compound  space group  case  theory  remark  result  expt.
Mg3Sc2Rh  P4/mmm  -  hybrid DFT (HSE06)  -  theoretical VBM–CBM gap 0.00 eV  -
Zr3Ti3MgSe2  P-62m  -  DFT (r2SCAN)  -  ΔEf -0.59 eV per atom  -
NbMo  Imma  -  DFT (LDA)  -  polycrystalline longitudinal elastic wave velocity vl 6.045 km s⁻¹; vt (polycrystal) 3.013 km s⁻¹; θD^el 400.1 K  Nb0.5Mo0.5 (alloy, bcc, Im-3m): Debye temperature 380 K (calorimetric)
Pb6S5Se  P-3m1  -  DFT (LDA)  -  elastic tensor component C44 56.16 GPa; Poisson's ratio (Voigt–Reuss–Hill average) 0.262; polycrystalline longitudinal elastic wave velocity vl 3.683 km s⁻¹; vt (polycrystal) 2.092 km s⁻¹; θD^el 237.2 K  -
YHfIr2Al  I-4m2  -  DFT-PBEsol  without LO-TO splitting  ω_max(Γ) 332 cm^-1  -
SrMgCuZn  R3m  -  DFT-PBEsol  -  mean atomic volume 23.5 A^3/atom  -
Ba2ZrFeO6  Fm-3m  -  SCAN  doubtful  ΔEf -2.94 eV per atom  -
NiAuAg2  R3m  -  hybrid DFT (HSE06)  without LO-TO splitting  ω_max(Γ) 203 cm^-1  -
2H delafossite copper aluminum oxide  -  -  DFT (LDA)  -  mean atomic volume 9.6 A^3/atom  volume 9.99 Å³/atom (diffraction)
TiPt2S2Se4  P3m1  -  r2SCAN+D3(BJ)  -  ΔEf -0.77 eV per atom  -
NaBiHf2O6  Imm2  +2% uniaxial strain along [001]  vdW-DF3-opt1  -  total energy per atom referenced to zero strain 2.877 meV/atom; uniaxial stress σ (positive in tension) 3.640 GPa  -
WHfNbO6  P312  -  RPA@r2SCAN  doubtful: it includes the strain energy of another functional's geometry  ΔEf -2.53 eV per atom  -
Rh3AsP  I2_12_12_1  +2.4% biaxial strain in the (100) plane, other dimensions held  DFT (r2SCAN)  -  electronic density of states near the Fermi level (within about 0.2 eV) 0.503 states/eV per atom; total energy per atom referenced to zero strain 24.02 meV/atom; mean in-plane stress (negative in compression) 10.24 GPa  -
wurtzite cadmium telluride  P6_3mc  -  hybrid DFT (HSE06)  -  lowest ω_opt(Γ) (< 0 if imaginary) 30.31 cm^-1  -
BeCd3S2Se2  R3m  -  r2SCAN+rVV10  -  theoretical smallest valence-to-conduction band gap at the same k-point 1.288 eV  -
WAg2Cu  P4/mmm  -  DFT (LDA)  -  ΔEf 0.38 eV per atom  -
PdSiS3  C2/m  -0.75% uniaxial strain along [010]  r2SCAN+rVV10  -  distance from Si to its farthest first-shell neighbor 2.151 angstrom; average transverse strain 0.240 %  -
titanium digermanide  P6_222  -  DFT-PBEsol  -  mean atomic volume 15.5 A^3/atom  TiGe2 (Fddd): volume 15.97 Å³/atom (diffraction)
InGaAlAs3  Cc  -  DFT (r2SCAN)  -  theoretical smallest valence-to-conduction band gap at the same k-point 1.124 eV  -
Cs4CdHgBr2  Amm2  -  DFT-PBEsol  -  electronic density of states near the Fermi level (within about 0.4 eV) 0.407 states/eV per atom; G_Hill 3.88 GPa; polycrystalline Young's modulus (Hill) 10.05 GPa; highest Γ-point phonon frequency of the simulation cell 108.1 cm^-1; mixing energy relative to Cs2HgBr and Cs2CdBr in the Cmcm structure -2.076 meV/atom; Poisson's ratio (Voigt–Reuss–Hill average) 0.294  -
Rb2LuGaBr6  R-3  -  optB88-vdW  -  ΔEf -1.96 eV per atom  -
VCr3  Fm-3m  -  DFT (LDA)  -  mean atomic volume 11.2 A^3/atom  -
CoAgTe4  P2/m  at 1.5 GPa  HISS  -  electronic density of states near the Fermi level (within about 0.2 eV) 0.256 states/eV per atom  -
IrC2  Immm  -  DFT (LDA)  -  theoretical VBM–CBM gap 0.00 eV  -
Pd2Au  I4/mmm  -  EAM (force field)  -  mean atomic volume 15.5 A^3/atom  -
SrRhGa  P4/nmm  -  DFT (r2SCAN)  -  a 4.398 angstrom; c 7.420 angstrom; density ρ 6.022 g cm⁻³; average nearest-neighbor distance 2.726 angstrom; shortest bond length from Ga to its first coordination sphere 2.510 angstrom; distance from Ga to its farthest first-shell neighbor 2.510 angstrom  -
In5BAs2Sb4  P3m1  -  DFT (r2SCAN)  -  density ρ 5.516 g cm⁻³; average nearest-neighbor distance 2.621 angstrom; a 4.427 angstrom; c 21.67 angstrom; average B-site bond length (4 nearest neighbors) 2.475 angstrom  -
TiV3O6  R3  -  r2SCAN+rVV10  -  ΔEf -2.86 eV per atom  -
Cu2HgO4  I41/amd  -  DFT (r2SCAN)  doubtful  κL along the c axis at 300 K 0.289 W m-1 K-1  -
ZrCu2Cd  Fm-3m  -  hybrid DFT (HSE06)  -  lowest ω_opt(Γ) (< 0 if imaginary) 133.5 cm^-1  -
Li2ScBiTe4  P2/m  -  DFT-PBEsol  -  orientationally averaged effective hole mass (harmonic average) 0.234 m0; G_Hill 21.96 GPa; polycrystalline Young's modulus (Hill) 54.71 GPa; Poisson's ratio (Voigt–Reuss–Hill average) 0.246; polycrystalline longitudinal elastic wave velocity vl 3.295 km s⁻¹  -
Ca3SnF2  Cmcm  +1.6% biaxial strain in the (001) plane  r2SCAN+D3(BJ)  -  theoretical smallest valence-to-conduction band gap at the same k-point 1.368 eV  -